SnO2 [C2/m] was studied in r2SCAN, of the electrons alone, where its birefringence equals 0.167 and its refractive index equals 1.976. Experimentally, SnO2 (P42/mnm) has a refractive index of 1.997 (at 589 nm). Experimentally, SnO2 (cassiterite (tetragonal), P42/mnm) has a size of the birefringence of 0.096.

Pb₂SnF₆ [Pcc2, orthorhombic] was studied in r2SCAN, of the electrons alone, at long wavelengths, where its birefringence equals 0.033 and its refractive index equals 1.848.

NbOCl₃ [P4̄2₁m, tetragonal] was studied in r2SCAN, of the electrons alone, where its birefringence equals 0.087 and its refractive index equals 1.963.

AuScGeTe₃ [R3m, rhombohedral] was studied in r2SCAN, of the electrons alone, at long wavelengths, where its birefringence equals 0.664 and its refractive index equals 4.857.

chalcopyrite ZnGeAs₂ [I4̄2d, tetragonal] was studied in r2SCAN, of the electrons alone, at long wavelengths, where its birefringence equals 0.072 and its refractive index equals 3.650. Experiment gives it a refractive index of 3.5 (experimental value quoted from a compilation).

Within r2SCAN, of the electrons alone, at long wavelengths, KNa₂BAs₂ [I4/mmm, tetragonal] is found to have a birefringence of 0.618 and a refractive index of 2.141.

Within HSE06, of the electrons alone, at long wavelengths, K₂(ClF₄)(HF₂) [C2/m, monoclinic] is found to have a birefringence of 0.162 and a refractive index of 1.379.

Within r2SCAN, of the electrons alone, at long wavelengths, CsAuP [C2/m, monoclinic] is found to have a birefringence of 0.873 and a refractive index of 2.779.

Within r2SCAN, of the electrons alone, at long wavelengths, AgGaBr₄ [I4₁/a, tetragonal] is found to have a birefringence of 0.087 and a refractive index of 1.895.

KBeBO₃ [Cc, monoclinic] was studied in r2SCAN, of the electrons alone, at long wavelengths, where its birefringence equals 0.060 and its refractive index equals 1.517.

Within r2SCAN, of the electrons alone, at long wavelengths, Ga₂Se₂S [Imm2, orthorhombic] is found to have a birefringence of 0.074 and a refractive index of 2.538.

Tl3InCl4 [P4mm] was studied in r2SCAN, of the electrons alone, where its birefringence equals 0.030 and its refractive index equals 2.315.

Within r2SCAN, of the electrons alone, at long wavelengths, WOBr₄ [I4, tetragonal] is found to have a birefringence of 0.229 and a refractive index of 2.467.

PbS2 [I4/mcm] was studied in r2SCAN, of the electrons alone, at long wavelengths, where its birefringence equals 0.165 and its refractive index equals 3.455.

CsNiTlAs₂ [Cmcm, orthorhombic] was studied in r2SCAN, of the electrons alone, at long wavelengths, where its birefringence equals 0.921 and its refractive index equals 3.730.

Within HSE06, of the electrons alone, at long wavelengths, KMoO3F [P-6m2] is found to have a birefringence of 0.034 and a refractive index of 1.424.

Within r2SCAN, of the electrons alone, at long wavelengths, KTlCl₂ [P4/mmm, tetragonal] is found to have a birefringence of 0.080 and a refractive index of 1.896.

Within r2SCAN, of the electrons alone, at long wavelengths, LiPt₂S₃ [P6₃mc, hexagonal] is found to have a birefringence of 1.142 and a refractive index of 3.240.

K₁₀Na₉Cl₁₉ [C2/m, monoclinic] was studied in r2SCAN, of the electrons alone, at long wavelengths, where its birefringence equals 0.003 and its refractive index equals 1.532.

Within r2SCAN, of the electrons alone, at long wavelengths, K₄SrU₃O₁₂ [Im3̄m, cubic] is found to have a birefringence of 0.000 and a refractive index of 2.015.

LaLuW₂N₆ [Pc, monoclinic] was studied in r2SCAN, of the electrons alone, at long wavelengths, where its birefringence equals 0.435 and its refractive index equals 3.419.

Tl₂SnSb₂S₆ [P3̄, trigonal] was studied in r2SCAN, of the electrons alone, at long wavelengths, where its birefringence equals 0.192 and its refractive index equals 2.794.

BiNbO₄ [P2/c, monoclinic] was studied in HSE06, of the electrons alone, at long wavelengths, where its birefringence equals 0.251 and its refractive index equals 2.410.

Within r2SCAN, of the electrons alone, at long wavelengths, Rb₃AsO₄ [Pnma, orthorhombic] is found to have a birefringence of 0.001 and a refractive index of 1.593.

Na2CaSnTe4 [I-42m] was studied in r2SCAN, of the electrons alone, at long wavelengths, where its birefringence equals 0.049 and its refractive index equals 2.724.

PbFCl-type CaBrF [P4/nmm, tetragonal] was studied in r2SCAN, of the electrons alone, at long wavelengths, where its birefringence equals 0.070 and its refractive index equals 1.761.

Within r2SCAN, of the electrons alone, at long wavelengths, zinc blende MgS is found to have a birefringence of 0.000 and a refractive index of 1.940. In experiments on MgS (halite structure, Fm-3m), the refractive index is 2.27 (at 589 nm).

Li₂HgOCl₂ [Cmc2₁, orthorhombic] was studied in r2SCAN, of the electrons alone, at long wavelengths, where its birefringence equals 0.176 and its refractive index equals 1.774.

Within HSE06, of the electrons alone, at long wavelengths, AgBiTi₂O₆ [R3, rhombohedral] is found to have a birefringence of 0.229 and a refractive index of 2.400.

Rb₆HgS₄ [P6₃mc, hexagonal] was studied in r2SCAN, of the electrons alone, at long wavelengths, where its birefringence equals 0.017 and its refractive index equals 1.905.

Within r2SCAN, of the electrons alone, at long wavelengths, NbO₂(ClO₂) [P2₁, monoclinic] is found to have a birefringence of 0.347 and a refractive index of 2.148.

AsTe₂O₆F [Pmn2₁, orthorhombic] was studied in r2SCAN, of the electrons alone, at long wavelengths, where its birefringence equals 0.135 and its refractive index equals 1.962.